Computed values

| compound | method | V/N [Å^3/atom] | experiment |
|---|---|---|---|
| fluorite-type NiSi2 | PET-OMat-S (machine-learned potential) | 13.3 | volume 13.17 Å³/atom (diffraction) |